Simulation summary

formula & symmetry & method & bulk elastic modulus [GPa] & measured \\
\hline
ordered GaAs$_{0.25}$Sb$_{0.75}$ & P-43m & DFT-PBE & 45 & - \\
face-centered cubic Ti & - & DFT-r2SCAN & 112 & Ti (P63/mmc): bulk modulus = 107.7 GPa (293 K) \\
spinel Co$_2$AlO$_4$ & - & DFT-PBE & 194 & - \\
C1 Co3 Li1 & Pm-3m & DFT-PBE & 183 & - \\
Ga3PAs2 & P3m1 & DFT-PBE & 66 & - \\
Li2AgCd & F-43m & PBEsol+D3(BJ) & 59 & - \\
CuAu-I Ga$_{0.5}$Al$_{0.5}$As & - & GFN1-xTB (tight binding) & 62 & - \\
Al2 C1 O1 & R3m & SevenNet-l3i5 (machine-learned potential) & 148 & - \\
ReO3-type WO$_3$ & - & DFT-PBE & 235 & WO3 (P21/c): bulk modulus = 27 GPa \\
Al1 Bi2 O6 Sc1 & P-6m2 & MACE-MPA-0 (machine-learned potential) & 132 & - \\
KBeN & Cmce & DFT-PBEsol & 55 & - \\
C1 N1 Y2 & R-3m & DFT-PBE & 138 & - \\
Co1 Ni1 O6 Ti2 & R3 & rigid-ion Morse (force field) & 166 & - \\
β-CdAu & - & AM05 & 123 & - \\
Cd2ZnSSe2 & I-4m2 & DFT-r2SCAN & 59 & - \\
rock-salt LaTe & - & PET-OMAD-S (machine-learned potential) & 78 & bulk modulus = 60.6 GPa \\